First-principles data

rVV10 gives AlPSe3 (C2/m, monoclinic) a formation energy of -0.34 eV/atom.
r²SCAN+D3(BJ)-ATM predicts that AgHfZn4 (P6/mmm, hexagonal) (lattice parameters set to MgHfZn4 values) has a density of states within about 0.2 eV of the Fermi level of 0.376 states/eV per atom.
HSE06 predicts that CuGe3Sr (I4mm, tetragonal) has a calculated band gap of 0.00 eV.
r2SCAN gives Ba2La2Te3S (Cm) a density of 5.615 g/cm³, a mean distance to the nearest neighbour of 3.169 Å, a lattice constant a of 15.74 Å, a lattice constant b of 4.601 Å, a lattice constant c of 8.022 Å and a β of the conventional cell of 99.94 °.
PET-MAD-S 1.6 (machine-learned potential) predicts that Ti6PtIn (Pm-3) has a formation energy of -0.42 eV/atom.
HSE06 gives Br6K2LaRb (R3, rhombohedral) (-1% isotropic strain within the (0001) plane) a calculated smallest direct gap of 5.816 eV.
PET-OMat-S (machine-learned potential) gives As2O6Pb (P-31m, trigonal) a mean lattice thermal conductivity at 300 K of 6.561 W/(m K), a lattice thermal conductivity across the c axis at 300 K of 8.383 W/(m K), a lattice thermal conductivity along the c axis at 300 K of 2.917 W/(m K) and a mean lattice thermal conductivity at 300 K with a single isotope of each element of 6.574 W/(m K).
r2SCAN gives As4HgSSc4 (R3m, rhombohedral) (remark: without LO-TO splitting) a highest zone-center phonon frequency of 381 cm-1.
PBEsol predicts that CuGeS4Y (I-4, tetragonal) (remark: without LO-TO splitting) has a highest zone-center phonon frequency of 393 cm-1.
HSE06 predicts that F6FrOs (R-3m, rhombohedral) (+2% isotropic strain within the (10-10) plane) has a lattice constant c of 8.602 Å, a density of 5.115 g/cm³, a mean distance to the nearest neighbour of 2.047 Å, a shortest distance from F to its first shell of neighbours of 1.880 Å, a longest distance from F to its first shell of neighbours of 1.881 Å and a strain normal to the (10-10) plane of -1.201 %.
r²SCAN+D3(BJ)-ATM gives Ga4O7Sr (C2/c, monoclinic) a volume of 14.1 Å³/atom. In the lab, it shows a volume of 14.11 Å³/atom (diffraction).
PBEsol predicts that CdMgSSe (R3m, rhombohedral) (-0.75% isotropic strain within the (0001) plane) has a lowest optical phonon at the zone centre (negative if imaginary) of 30.07 cm⁻¹.
PBEsol gives CGa2Ti6 (P4/mmm, tetragonal) (remark: without LO-TO splitting) a highest zone-center phonon frequency of 724 cm-1.
Stillinger-Weber (force field) gives HgSTe3Zn3 (Amm2, orthorhombic) a shear modulus (Hill average) of 21.10 GPa, a Young's modulus (Hill average) of 56.46 GPa, a Poisson's ratio (Hill average) of 0.338, a longitudinal speed of sound in a polycrystal of 3.742 km/s, a transverse speed of sound in a polycrystal of 1.852 km/s and an elastic Debye temperature of 205.3 K.
r²SCAN+SOC gives CuMgPtTi (F-43m, cubic) a formation energy of -0.56 eV/atom.
rSCAN gives Nb2RhV (P4/mmm, tetragonal) a calculated band gap of 0.00 eV.
r²SCAN+D3(BJ)-ATM predicts that LiO (P42/mnm, tetragonal) has a lowest optical phonon at the zone centre (negative if imaginary) of 114.9 cm⁻¹, a mean electronic relative permittivity of 2.463, a long-wavelength refractive index (mean over directions) of 1.569 and a birefringence (extraordinary less ordinary index) of -0.142.
r²SCAN+D4 gives Al2As2GaInSb2 (Pm, monoclinic) (+0.75% isotropic strain within the (010) plane) a calculated smallest direct gap of 0.342 eV.
SevenNet-0 (machine-learned potential) predicts that LiNaO4Se (I-4, tetragonal) (remark: without LO-TO splitting) has a highest zone-center phonon frequency of 812 cm-1.
PET-OMat-S (machine-learned potential) predicts that Cl4KRb2Tl (P2/m, monoclinic) has a formation energy of -1.86 eV/atom.
LDA predicts that WV3N4 (Pmm2) (remark: doubtful: it includes the strain energy of another functional's geometry) has a formation energy of -1.63 eV/atom.
r2SCAN predicts that WP2 (C2/m) (+3% uniaxial strain along [100], other dimensions held) has a mean distance to the nearest neighbour of 2.416 Å, a shortest distance from P to its first shell of neighbours of 2.230 Å and a longest distance from P to its first shell of neighbours of 2.789 Å.
r²SCANh gives FeLaO6Sr2 (Fm-3m, cubic) (lattice parameters set to Ba2LaFeO6 values) a largest spin moment on one atom of 2.882 μB.
HSE06 predicts that NaGaVO4 (I-4) has a formation energy of -2.18 eV/atom.
vdW-DF predicts that CGeTa3 (Cmcm, orthorhombic) (remark: doubtful: it includes the strain energy of another functional's geometry) has a formation energy of -0.43 eV/atom.
HSE06 gives TiB (Pnma) (remark: without LO-TO splitting) a highest zone-center phonon frequency of 792 cm-1.
PBEsol predicts that RbAu5 (P6/mmm) has a resistivity from phonons at 300 K (in the basal plane) of 14.71 μΩ cm, a resistivity from phonons at 300 K (along c) of 7.983 μΩ cm, an electron-phonon coupling constant λ of 0.266 and an electrons' mean free path at 300 K of 17.48 nm.
r2SCAN gives Cd6HgSe3Te4 (R3m) a lowest optical phonon at the zone centre (negative if imaginary) of 15.09 cm⁻¹.
PBEsol predicts that IrO4V (Cmmm, orthorhombic) (lattice parameters set to RuIrO4 values) has a density of states within about 0.2 eV of the Fermi level of 0.620 states/eV per atom, a spin polarisation near the Fermi level of 49.34 % and a largest spin moment on one atom of 0.700 μB.
PET-OMAD-S (machine-learned potential) gives AlIn3N6Sc2 (C2/m, monoclinic) (remark: without LO-TO splitting) a highest zone-center phonon frequency of 615 cm-1.
HLE17 predicts that CaPbSe2 (P4/mmm, tetragonal) has a calculated band gap of 1.46 eV.
r²SCAN+SOC gives C2TaV2 (R-3m, rhombohedral) a volume of 11.1 Å³/atom.